Crystal  Space group  Case  Method  Remark  ω_max(Γ) [cm⁻¹]  expt.
BiGa2N3  P3m1  -  DFT (LDA)  without LO-TO splitting  682  -
Y3Sc2AlN6  Cm  -  MACE-MPA-0 (machine-learned potential)  without LO-TO splitting  613  -
HfTi3Si2Ge2  Pm  -  PET-OMAD-S (machine-learned potential)  without LO-TO splitting  391  -
2H-tungsten diselenide  -  (0001) biaxial strain, ε = +2%  GFN1-xTB (tight binding)  without LO-TO splitting  303  unstrained WSe2 (P63/mmc): highest zone-centre phonon = 310 cm⁻¹ (resonant Raman scattering)
RuSi2  Fm-3m  -  PET-OMat-S (machine-learned potential)  without LO-TO splitting  290  -
MgCd2ZnSe4  Amm2  -  PET-OMAD-S+D3(BJ) (machine-learned potential)  without LO-TO splitting  308  -
titanium monosilicide (TiSi)  Pm-3m  at 1.5 gigapascals  MACE-MPA-0 (machine-learned potential)  without LO-TO splitting  250  -
L21 LuCu2In  -  at 5 gigapascals  PET-MAD-S 1.6 (machine-learned potential)  without LO-TO splitting  179  -